Computed values

TiRhCu(110) in I4mm, 11.1-Å-thick slab | HSE03 | work function 4.33 eV
La2YMn4Sn4 in Immm | HSE (remark: not the ground state) | calculated band gap 0.00 eV
Sr4CaCdPNBi2 in P4mm | BEEF-vdW | calculated band gap 0.00 eV
TiAlCoCu2 in Cmcm | TM | density of states within about 0.4 eV of the Fermi level 0.314 states/eV per atom | spin polarisation near the Fermi level 42.48 % | largest spin moment on one atom 0.988 μB
K2MnH6 in Fm-3m | HSE | mean electron mass 0.67 m_e
PdNi3N in C2/m, neutral nickel vacancy (site 2 of 3), pure-element reservoirs, 30-atom supercell | DFT-LDA (remark: doubtful: it includes the strain energy of another functional's geometry) | defect formation energy 1.07 eV
Mg3Y3PtGa2 in P31m, neutral Y vacancy, 27-atom cell | r2SCAN+SOC | density of states within about 0.4 eV of the Fermi level 0.710 states/eV per atom
Ta3Ru4Al in R-3m | r2SCAN+rVV10 | density of states within about 0.4 eV of the Fermi level 0.741 states/eV per atom
NaO(11-20) in P6_3/mmc, 5.5-Å-thick slab | HISS | electron affinity 1.09 eV
LaZnPO in P4/nmm | r2SCAN+D3(BJ) | calculated band gap 0.96 eV; vs expt.: band gap 1.5 eV (approximate)
InGa4P2Sb3 in R3m | HISS | density of states within about 0.4 eV of the Fermi level 0.016 states/eV per atom
AgCo4MnSe8 in F-43m | GGA-PBEsol | volume 18.1 Å³/atom
TiCrGa6 in P4/mmm | GGA-PBEsol | net moment 0.22 μB/atom
Ir2PdSi2(100) in P4/mbm, 17.5-Å-thick slab | r²SCAN | density of states within about 0.2 eV of the Fermi level 0.390 states/eV per atom
Ta6WCo5 in Immm | GGA-PBEsol (remark: not the ground state) | density of states within about 0.4 eV of the Fermi level 0.975 states/eV per atom | spin polarisation near the Fermi level -0.56 % | largest spin moment on one atom 1.332 μB
NbW3S5Te3 in P3m1, chlorine incorporated on the tellurium sublattice (site 1 of 3), on 1 of 12 sublattice sites | PET-MAD-S 1.6 (machine-learned potential) (remark: doubtful: it includes the strain energy of another functional's geometry) | substitution energy -0.48 eV
SnB2O3F2 in P31m | optB88-vdW (remark: doubtful: it includes the strain energy of another functional's geometry) | energy of formation -2.57 eV/atom
SrNi2In2, (001)-oriented slab, film thickness ~10 Å, plane indexed on the ordered lattice, Sn replacing the outermost In atoms | mBEEF (remark: doubtful) | density of states within about 0.2 eV of the Fermi level 0.656 states/eV per atom
ZnGeO3 in Pnma, arsenic incorporated on the zinc sublattice, on 1 of 8 sublattice sites | DFT-LDA | calculated widest gap near the Fermi level 1.341 eV | calculated gap between filled and empty levels 0.000 eV
CaPd2Sn, (001)-oriented slab, film thickness ~11 Å, plane indexed on the ordered lattice, Mg replacing the outermost Ca atoms | GGA-PBEsol | density of states within about 0.2 eV of the Fermi level 0.432 states/eV per atom
Ba2WO5 in Pnma, Fe substituting for W, 1 in 4 | DSH (remark: doubtful) | calculated widest gap near the Fermi level 2.907 eV; vs expt.: undoped Ba2WO5 (Pnma): band gap 3.9 eV (powder, UV-vis diffuse reflectance)
ZnAlSbTe(11-20) in R3m, 4.3-Å-thick slab | GGA-PBEsol | ionization energy 5.26 eV
Ag2HgGeS2Te2 in Fmm2, neutral germanium vacancy, pure-element reservoirs, 32-atom supercell | HSE (remark: doubtful: it includes the strain energy of another functional's geometry) | defect formation energy 3.47 eV
FeCoPt3Ni4 in Cm | HSE12 | density of states within about 0.4 eV of the Fermi level 0.267 states/eV per atom | spin polarisation near the Fermi level -22.83 % | largest spin moment on one atom 3.733 μB | energy of mixing from Co2Pt3Ni4 and Fe2Pt3Ni4 in the C2/m structure -9.579 meV/atom